First-principles data

DFT-r2SCAN run on CeCr2B6 in Immm, #71 (remark: metallic, and in good metals electrons carry most of the heat) finished: bulk over shear modulus = 1.15, longitudinal sound speed = 9.31 km/s, transverse sound speed = 5.91 km/s, mean sound speed = 6.50 km/s, Debye temperature = 923 K, minimum lattice thermal conductivity = 2.7 W/(m K)
DFT-r2SCAN run on LaGaF in R-3m, #166 finished: computed least direct gap = 1.02 eV
DFT-r2SCAN run on Pt9ZnGa2 in P4/mmm, #123 finished: bulk modulus = 239 GPa
DFT-r2SCAN run on Co4Si in I4/m, #87 finished: reflectance (450 nm) = 58 %, reflectance (550 nm) = 61 %, reflectance (633 nm) = 62 %, reflectance (650 nm) = 62 %
DFT-HSE06 run on Li3Nd2HoS6 in C2/m (remark: 4f levels left out) finished: computed band gap = 2.71 eV
r2SCAN+rVV10 run on C10H8O4 in P-1, #2 finished: volume = 9.7 Å³/atom [experiment: volume 9.21 Å³/atom (298 K, diffraction)]
DFT-r2SCAN run on LaWN3 in Amm2, #38 finished: mean Bader basin volume (La) = 18.1 Å³, mean Bader basin volume (W) = 9.8 Å³, mean Bader basin volume (N) = 12.7 Å³
DFT-r2SCAN run on CsKCdH4 in Cmcm finished: nearest neighbours (Cd–H) = 1.82 Å, nearest neighbours (K–H) = 2.72 Å, nearest neighbours (Cs–H) = 3.02 Å